tetragonal Sr2NiMoO6
functional: r2SCAN+U
K_0: 152 GPa

Sc4As3Te [No. 65]
functional: r2SCAN+rVV10
shear modulus: 60 GPa
Young's modulus E: 146 GPa

Er2Mn2Si2C [C2/m]
functional: r²SCAN
remark: 4f moments left out
magnetic moment per atom: 0.00 μ_B/atom

LiMoS2 [No. 2]
functional: r²SCAN
atomic volume: 15.4 Å^3/atom
lab value: volume 15.02 Å³/atom (diffraction)

Hg2BeTe3 [No. 36]
functional: r²SCAN
crystallographic density D_x: 7.22 g cm⁻³
decomposition energy (negative if stable): 18 meV/atom
atomization energy per atom: 2.19 eV per atom

Zr6CN5 [No. 12]
functional: r²SCAN
r2SCAN electron-phonon resistivity at 300 K in the lowest-resistivity direction: 15.42 uOhm cm

Zr2InC MAX phase
functional: r²SCAN
phonon-limited resistivity along the most conductive direction at 300 K: 11.04 uOhm cm

Sc2GaSn3(116) surface [No. 141]
functional: r²SCAN
work function φ: 3.98 eV